Computed values

DFT-r2SCAN run on Ag2CdSiSe3Te (space group Cm, monoclinic), at 1 GPa finished: hole mass (harmonic mean over directions) = 0.807 m_e
GAM run on ordered GaAs0.4Sb0.6 (space group I-4m2, tetragonal), +2.4% uniaxial strain along [110] finished: volume = 29.1 Å³ per atom
DFT-PBEsol run on A15 Nb3Ir finished: formation energy = -0.44 eV per atom
DFT-r2SCAN run on Ta2Nb7 intermetallic (space group C2/m, monoclinic), at 2 GPa (remark: doubtful: the k-mesh, or the interpolation on it, may be too coarse) finished: lattice constant a = 13.69 Å, lattice constant b = 4.643 Å, lattice constant c = 5.419 Å
PBEsol+DMFT run on Fe5Co2Pd intermetallic (space group I-4m2, tetragonal), +1% biaxial strain in the (001) plane finished: largest lasting moment of a d shell in the paramagnet = 2.322 μB, largest instantaneous moment of a d shell = 2.632 μB
DFT-HSE06 run on Mg2ZnSe2Te (space group I-4m2, tetragonal) finished: lattice constant a = 4.255 Å, lattice constant c = 18.16 Å, density = 4.035 g/cm³, mean distance to the nearest neighbour = 2.575 Å, shortest distance from Te to its first shell of neighbours = 2.747 Å, longest distance from Te to its first shell of neighbours = 2.747 Å
DFT-r2SCAN run on TiBr2Cl (space group Ama2, orthorhombic) finished: magnetic moment = 0.00 μB per atom
DFT-r2SCAN run on Sn3Ge3SeS3Te2 (space group P1, triclinic), P1 order with 38% unlike pairs (remark: doubtful: it includes the strain energy of another functional's geometry) finished: formation energy = -0.20 eV per atom
rVV10 run on Rh5Pt intermetallic (space group P-62m, hexagonal), on the lattice of Pd5Pt finished: computed band gap = 0.00 eV
DFT-HSE06 run on P13C2 (space group R-3m, rhombohedral) finished: volume = 17.0 Å³ per atom
DFT-r2SCAN run on Fe2Co3In (space group C2/m) finished: density of states within about 0.2 eV of the Fermi level = 0.505 states/eV per atom, spin polarisation near the Fermi level = -47.11 %, largest spin moment on one atom = 2.839 μB
PET-OMat-S+D3(BJ) (machine-learned potential) run on Sn2Zr2S7Se (space group P3m1, trigonal) finished: bulk modulus = 40 GPa
DFT-HSE06 run on Cu8Ru (space group I4/mmm) finished: density of states within about 0.2 eV of the Fermi level = 0.368 states/eV per atom, shear modulus (Hill average) = 44.74 GPa, Young's modulus (Hill average) = 121.6 GPa, elastic constant C11 = 239.6 GPa, elastic constant C12 = 71.19 GPa, elastic constant C13 = 123.8 GPa
M06-SX run on α-Zn2V2O7 (space group C2/c, monoclinic), at 3 GPa finished: computed smallest direct gap = 4.640 eV
PBEsol+DMFT run on Ti3Ru2Ir intermetallic (space group I4/mmm, tetragonal) finished: computed band gap = 0.00 eV
r²SCAN+rVV10 run on ordered GeS0.4Se1.6 (space group C2/m, monoclinic) finished: volume = 22.4 Å³ per atom
DD-PBE0 run on potassium niobium oxide KNbO3 (space group Pm-3m, cubic), +1% uniaxial strain along [001] finished: computed smallest direct gap = 3.400 eV, median energy of the optical transitions = 6.394 eV
HSE12s run on copper zinc oxide Cu2ZnO4 (space group Fd-3m, cubic) finished: magnetic moment = 0.57 μB per atom
PET-OMAD-S+D3(BJ) (machine-learned potential) run on C22H17N (space group C2, monoclinic), at 4 GPa finished: volume = 7.7 Å³ per atom; vs observed: C22H17N (C2) at ambient pressure: volume 9.67 Å³/atom (133 K, diffraction)
mBJ run on bismuth lead oxide Bi2Pb2O7 (space group Fd-3m, cubic) (remark: doubtful) finished: hole mass (harmonic mean over directions) = 6.789 m_e
SevenNet-l3i5 (machine-learned potential) run on rhenium silicide Re5Si (space group Cmmm, orthorhombic), on the lattice of Re5Ga finished: shear modulus (Hill average) = 16.84 GPa, Young's modulus (Hill average) = 49.51 GPa, Poisson's ratio (Hill average) = 0.470, longitudinal speed of sound in a polycrystal = 4.108 km/s, transverse speed of sound in a polycrystal = 0.979 km/s, elastic Debye temperature = 134.7 K
DFT-r2SCAN run on copper indium antimonide Cu2In3Sb2 (space group C2/m, monoclinic) finished: density = 7.598 g/cm³, mean distance to the nearest neighbour = 2.761 Å, lattice constant a = 13.68 Å, lattice constant b = 3.289 Å, lattice constant c = 6.947 Å, β of the conventional cell = 90.62 °
r²SCAN-L run on HfTa2SiC4 (space group P3m1, trigonal) finished: volume = 13.6 Å³ per atom
vdW-DF2 run on potassium copper hydride KCuH3 (space group I4/mmm, tetragonal), on the lattice of KAuH3 finished: bulk modulus = 9 GPa
DFT-PBEsol run on ordered In0.5Ga0.5N (space group Pmc21, orthorhombic) finished: volume = 13.3 Å³ per atom
DFT-r2SCAN run on Yb6O6SeS2 (space group P-31m) finished: elastic constant C33 = 235.3 GPa, elastic constant C44 = 89.43 GPa, Poisson's ratio (Hill average) = 0.264, longitudinal speed of sound in a polycrystal = 5.151 km/s, transverse speed of sound in a polycrystal = 2.917 km/s, elastic Debye temperature = 386.4 K
AK13 run on 15R-SiC (space group R3m, rhombohedral), +1.5% shear strain between [11-20] and [1-100] finished: electron effective mass = 0.39 electron masses; vs observed: unstrained SiC (15R, R3m): electron mass 1 m_e
PET-OMat-S (machine-learned potential) run on calcium magnesium platinum germanide Ca2MgPt4Ge3 (space group P-4m2, tetragonal), -1% biaxial strain in the (110) plane finished: energy relative to the unstrained cell = 0.507 meV/atom, mean in-plane stress, positive in tension = -0.322 GPa
PET-OMat-S (machine-learned potential) run on Nb3Ag intermetallic (space group Pm-3n, cubic) finished: volume = 18.1 Å³ per atom
DFT-PBEsol run on Ba2Au6SiGe (space group P4mm, tetragonal), at 6 GPa finished: volume = 20.9 Å³ per atom
PBEsol+DMFT run on Fe2In3 intermetallic (space group P-3m1, trigonal), +2% biaxial strain in the (0001) plane finished: largest lasting moment of a d shell in the paramagnet = 1.862 μB, largest instantaneous moment of a d shell = 2.323 μB, mass enhancement of the quasiparticles = 5.018
DFT-HSE06 run on Ga2SnGeO7 (space group Cm, monoclinic), on the lattice of In2SnGeO7 finished: computed smallest direct gap = 2.755 eV